DFT results

formula, symmetry, case, functional, remark, electron affinity [eV], experiment
CdSb (cadmium antimonide), Pbca, "(010) surface plane, 8.4 Å thick", GGA-PBE, -, 3.84, -
Bi2S3, R-3m, "sheet, 1 layer", r²SCAN+D3(BJ), -, 5.19, -
HfO2 (hafnia), -, "(100) surface slab, thickness of about 10 Å, with substitution of the outermost O by Se", HSE06@PBE, -, 4.40, -
CsGaS2-mC16 (001), -, 8.3 Å thick, GGA-PBEsol, -, 2.25, -
zinc-blende InP, F-43m, "(110) surface, 10.4 Å film", HSE06@PBE, -, 3.89, "electron affinity = 4.4 eV ((110) face, derived from the photoelectric threshold)"
wurtzite gallium phosphide (10-10), -, 6.7 Å thick, PBE+D3(BJ), -, 3.77, "GaP (cubic, F-43m): electron affinity = 3.8 eV"
SnGe3, C2/m, "(001) surface, 14.3 Å film, hydrogen-capped", vdW-DF, -, 4.31, -
Li2FCl, P3m1, "(11-20) surface, 14.2 Å film", r²SCAN0+D4, -, 1.04, -
SnGeSb2Te5 (010), Cm, 6.1 Å thick, r²SCAN, -, 3.77, -
hexagonal zinc sulphide (10-10), -, 13.3 Å thick, PBE0@PBE, -, 3.19, ZnS (phase not stated): electron affinity = 3.82 eV (300 K)
CaZnF4, I41/a, "(001) surface, 8.4 Å film", GGA-PBE, -, 3.31, -
rock salt potassium chloride (001), -, 15.6 Å thick, r²SCAN, -, 0.72, "KCl (Fm-3m): electron affinity = 0.38 eV (single crystal, additively coloured crystal with K colloids, 300-450 C, assuming metal work function 2.2 eV, electronic conductivity temperature dependence)"
In2Ga2P3As (11-20), R3m, 10.2 Å thick, PBE+D3, -, 4.14, -
CdGeN2 (cadmium germanium nitride), P3m1, "(11-20) surface plane, 4.9 Å thick", GGA-PBEsol, -, 5.12, -
SnPtS4, -, freestanding sheet, TPSS, -, 4.76, -
PbSn3O4, Amm2, "freestanding sheet, 1-layer slab", PBE+D3(BJ), doubtful, 1.99, -
C (carbon), -, "point defect As_C in a sheet, 1/32 substitution", HSE06, doubtful, 3.85, -
PbSnO2, P4mm, "freestanding sheet, N = 3 layers", rev-vdW-DF2, doubtful, 5.56, -
rhombohedral SbI3, R-3, "sheet, 1 layer", r²SCAN+D3(BJ), -, 3.86, -
BiSb3Se2Te4, Cm, "sheet, 1 layer", PBE0@PBE, -, 3.87, -
rock salt lead telluride (001), -, 12.9 Å thick, GGA-PBE, -, 3.49, PbTe (Fm-3m): electron affinity = 4.6 eV
Sc3Al2N5 (100), C2/m, 13.2 Å thick, GGA-PBEsol, -, 3.17, -
orthorhombic magnesium germanium nitride (100), -, 13.7 Å thick, LDA, -, 3.64, -
m-zirconium dioxide (001), -, 10.6 Å thick, GGA-PBEsol, doubtful: a label or description may not fit the structure that was computed, 3.30, ZrO2 (phase not stated): electron affinity = 2.4 eV